Calculated properties

| formula | space group | case | functional | result | measured |
|---|---|---|---|---|---|
| RbSrCd4 | Imm2, orthorhombic | - | DFT-r2SCAN | calculated density 5.55 g/cm³; crystal binding energy relative to isolated atoms 1.32 eV/atom; DOS(EF) 0.74 per eV per atom | - |
| Pb2CdO2Cl2 | C2/m, monoclinic | - | r2SCAN+rVV10 | total magnetic moment per atom 0.00 μ_B/atom | - |
| KCuZnS2 | I-4m2 | - | r2SCAN+rVV10 | ΔEf -0.91 eV/atom | - |
| Mg2CoF6 | P42/mnm, tetragonal | - | PBE0 | Eg (PBE0) 6.08 eV | - |
| CuZn2GaTe4 | Pmn21, orthorhombic | - | DFT-HSE06 | theoretical smallest direct gap 1.82 eV | - |
| Ta3Os4SiB2 | P4/mbm, tetragonal | - | DFT-PBE | total magnetic moment per atom 0.00 μ_B/atom | - |
| ScMn6Al2Ge4 | P6/mmm, hexagonal | - | DFT-r2SCAN | total magnetic moment per atom 0.00 μ_B/atom | - |
| BaLaCrO4 | I4mm, tetragonal | - | r2SCAN+U | maximum on-site magnetic moment 2.37 μ_B; saturation magnetization 0.00 T; energy by which FM order is favored over the best competing order -69 meV per magnetic atom | - |
| P4S6 | P21/m, monoclinic | - | r2SCAN+D4 | volume per atom 23.9 Å3/atom | - |
| Ti6AlGeH2 | Fm-3m | double counting: fixed, kelvin: 600 | PBEsol+DMFT at 600 K with a fixed double counting, paramagnetic | DMFT-calculated electronic gap of the paramagnet 0.0 eV; DFT+DMFT mass enhancement factor 1.3; Sommerfeld coefficient γ per formula unit from DMFT 43.2 mJ/(mol K²); largest screened local moment along one axis from paramagnetic DMFT 0.2 μ_B; highest DMFT-calculated instantaneous local moment along the quantization axis 1.64 μ_B | - |
| Cr2V3Se6 | R-3, rhombohedral | - | DFT-r2SCAN | volume per atom 19.3 Å3/atom | - |
| NaNi2O4 | C2/m | - | DFT-r2SCAN | volume per atom 10.8 Å3/atom | - |
| Cs2AgGdBr6 | Fm-3m | - | DFT-PBEsol | volume per atom 34.5 Å3/atom | - |
| Na12BaSr4 | P-6m2, hexagonal | - | DFT-r2SCAN | ΔEf 0.02 eV/atom | - |
| CsCuO | Cmcm, orthorhombic | - | DFT-r2SCAN | ΔEf -1.08 eV/atom | - |
| TlBa2SbO6 | C2/m, monoclinic | - | DFT-r2SCAN | volume per atom 14.9 Å3/atom | - |
| LiYTe2 | P3m1 | - | DFT-HSE06 | theoretical energy gap 2.09 eV | - |
| Na3Al(BO3)2 | P-1, triclinic | - | DFT-r2SCAN | ΔEf -2.52 eV/atom | - |
| KFeO2 | Pna21, orthorhombic | - | r2SCAN+U+rVV10 | maximum on-site magnetic moment 3.67 μ_B; saturation magnetization 0.00 T; energy by which FM order is favored over the best competing order -315 meV per magnetic atom | KFeO2 (Pbca): ordered moment 3.91 μB (for Fe, neutron powder diffraction) |
| LaMnNi4 | F-43m, cubic | double counting: fixed, kelvin: 600 | PBEsol+DMFT at 600 K with a fixed double counting | relative DMFT spectral weight of the magnetic ions at the poorer gap edge (taken as 0 for no gap or a gap set by a wide band) 0.0 % | - |
| RbAlSi3O8 | Cc, monoclinic | - | DFT-r2SCAN | ΔEf -3.02 eV/atom | - |
| NbMnZn | P-62m | - | DFT-r2SCAN | ΔEf 0.00 eV/atom | - |
| Ti5ZnSb2 | I4/mcm, tetragonal | - | DFT-r2SCAN | calculated density 6.48 g/cm³; energy above the convex hull of competing phases -26 meV atom⁻¹; crystal binding energy relative to isolated atoms 4.25 eV/atom; DOS(EF) 0.69 per eV per atom | - |
| 2H-NbSe2 | - | - | r2SCAN+rVV10 | theoretical energy gap 0.00 eV | band gap 0 eV (2H, a metal, no gap) |